Crystal, Space group, measured, Theory, Result
Zr₂Se₂S, "C2/m, monoclinic", -, DFT-r2SCAN, volume 22.2 Å³/atom
SnAs2Te4, Cmcm, -, r2SCAN+rVV10, field gradient Vzz (Sn) 21.1 ×10²¹ V/m²; field gradient's asymmetry (Sn) 0.30; field gradient Vzz (As) 2.11 ×10²¹ V/m²; field gradient's asymmetry (As) 0.96; quadrupole coupling size (As) 15.9 MHz; highest NQR line (As) 9.07 MHz
WIn₂O₆, "P2₁2₁2₁, orthorhombic", -, DFT-r2SCAN, electron effective mass 2.60 m_e
Cu₂PbNaCl₆, "P1, triclinic", -, r2SCAN+U+rVV10, magnetisation 0.052 T; spin polarisation at Fermi level -100 %
Li2NiO2, Immm, -, r2SCAN+U, electron mass (along a) 0.90 m_e; electron mass (along c) 1.4 m_e; electron mass (along b) 7.6 m_e
CdYbGe, "P-62m, hexagonal", -, DFT-r2SCAN, resistivity times mean free path along worst axis 214 ×10⁻¹⁶ Ω m²
Rb4SnSiS6, Cm, -, r2SCAN+rVV10, field gradient Vzz (Sn) -13.8 ×10²¹ V/m²; field gradient's asymmetry (Sn) 0.91; field gradient Vzz (Si) -3.71 ×10²¹ V/m²; field gradient's asymmetry (Si) 0.74
Ga₄Ru₂Y₃, "C2/m, monoclinic", -, DFT-r2SCAN, nearest neighbours (Ru–Ga) 2.51 Å; nearest neighbours (Y–Ga) 2.97 Å
Zn₅Sr, "Cmcm, orthorhombic", -, DFT-r2SCAN, field gradient Vzz (Sr) 3.04 ×10²¹ V/m²; field gradient's asymmetry (Sr) 0.22; quadrupole coupling size (Sr) 22.4 MHz; highest NQR line (Sr) 3.72 MHz
UAuTlSe₃, "Cmcm, orthorhombic", -, r2SCAN+rVV10, electron effective mass 1.90 m_e
Cu₃HfSc₂, "Cmmm, orthorhombic", -, DFT-r2SCAN, states at the Fermi level per eV per atom of its element (Sc 3d) 0.80; states at the Fermi level per eV per atom of its element (Hf 5d) 1.37; states at the Fermi level per eV per atom of its element (Cu 3d) 0.14
Ca4Cu5Ge3, Cm, -, DFT-r2SCAN, resistivity times mean free path along worst axis 85.0 ×10⁻¹⁶ Ω m²
Pt₈NiY₃, "Cm, monoclinic", -, DFT-r2SCAN, magnetic moment 0.00 μB/atom
(H3O)FeMo2O8·2H2O, P1, -, r2SCAN+U+rVV10, nearest neighbours (O–H) 0.97 Å; nearest neighbours (Mo–O) 1.71 Å; nearest neighbours (Fe–O) 1.97 Å
MnTa6C3S6, C2/m, -, DFT-r2SCAN, field gradient Vzz (Mn) -2.08 ×10²¹ V/m²; field gradient's asymmetry (Mn) 0.10; quadrupole coupling size (Mn) 16.6 MHz; highest NQR line (Mn) 4.96 MHz
PtSrCl₆, "R-3m, rhombohedral", -, r2SCAN+rVV10, electron density of states mass 3.4 m_e; effective density of conduction states at 300 K 1.6e+20 per cm³; distance to the next conduction band 0.00 eV; hole mass 3.5 m_e; hole density of states mass 11 m_e; effective density of valence states at 300 K 9.5e+20 per cm³
SrNF, "C2/m, monoclinic", -, DFT-r2SCAN, distance to the next valence band of its spin 0.15 eV
Mo₅Nb, "Cmmm, orthorhombic", -, DFT-r2SCAN, mean Bader basin volume (Nb) 14.3 Å³; mean Bader basin volume (Mo) 16.3 Å³
CuVO3, Cm, -, r2SCAN shifted to the HSE06 gap, refractive index at 589 nm (along c) 3.03; refractive index at 589 nm (along b) 3.44; refractive index at 589 nm (perpendicular to the bc plane) 4.23
ZnAu₆Zr₂, "C2/m, monoclinic", -, DFT-r2SCAN, states at the Fermi level 0.35 per eV per atom
VAg₅S₄Br₂, "Amm2, orthorhombic", -, r2SCAN shifted to the HSE06 gap, refractive index at long wavelengths 2.91; electronic permittivity 8.44; refractive index at 589 nm 3.42; birefringence at long wavelengths 0.249; birefringence at 589 nm 0.819; onset of direct absorption at 1 per μm 1.19 eV
Ti₂Mn₂LaSr₃O₁₂, "P1, triclinic", -, r2SCAN+U, nearest neighbours (Ti–O) 1.88 Å; nearest neighbours (Mn–O) 1.89 Å; nearest neighbours (La–O) 2.51 Å; nearest neighbours (Sr–O) 2.58 Å
LaYbS3, Cmcm, -, DFT-r2SCAN, magnetic moment 0.00 μB/atom
UPaKO₆, "Imma, orthorhombic", -, r2SCAN shifted to the HSE06 gap, refractive index at long wavelengths 1.89; electronic permittivity 3.56; refractive index at 589 nm 1.94; birefringence at long wavelengths 0.004; birefringence at 589 nm 0.011; Abbe number 24
Bi₃Te₂Se, "P-3m1, trigonal", -, r2SCAN+rVV10, mean Bader basin volume (Bi) 29.5 Å³; mean Bader basin volume (Te) 39.3 Å³; mean Bader basin volume (Se) 32.2 Å³
Ba5P8, C2/m, -, r2SCAN+rVV10, electron effective mass 0.60 m_e
CrS₂IO₈, "C2/m, monoclinic", -, r2SCAN+U, electron mass (along [101]) 0.48 m_e; electron mass (along b) 1.4 m_e
Li4BaAs2, R-3m, -, r2SCAN shifted to the HSE06 gap, refractive index at long wavelengths 2.76; electronic permittivity 7.60; refractive index at 589 nm 3.78; birefringence at long wavelengths 0.180; birefringence at 589 nm 0.650; onset of direct absorption at 1 per μm 2.06 eV
Al₆Ru₅Ge, "Immm, orthorhombic", -, DFT-r2SCAN, plasma frequency 3.84 eV; rms Fermi velocity 6.48 ×10⁵ m/s; resistivity times mean free path 22.6 ×10⁻¹⁶ Ω m²; lowest plasma frequency 3.51 eV; highest plasma frequency 4.05 eV; resistivity times mean free path along best axis 20.2 ×10⁻¹⁶ Ω m²
Al₃WY₃Ge₂, "P-62m, hexagonal", -, DFT-r2SCAN, mean Bader charge (Y) 1.58 e; mean Bader charge (W) -3.18 e; mean Bader charge (Al) 0.95 e; mean Bader charge (Ge) -2.20 e
monazite-type YPO₄, -, "YPO4 (I41/amd): optical gap = 8.55 eV (powder, 7 K, exciton peak in VUV luminescence excitation spectrum)", GW (G0W0 from r2SCAN), computed least direct gap 8.98 eV; quasiparticle weight at valence top 0.80; quasiparticle weight at conduction bottom 0.85; computed band gap with spin-orbit coupling 8.96 eV; computed least direct gap with spin-orbit coupling 8.98 eV
Hg₃Li, "P6₃/mmc, hexagonal", -, DFT-r2SCAN, shear modulus 7.3 GPa; Young's modulus 20.2 GPa; Poisson ratio 0.39; density 11.8 g/cm³; hydrostatic bulk modulus 31.2 GPa; universal anisotropy index 0.08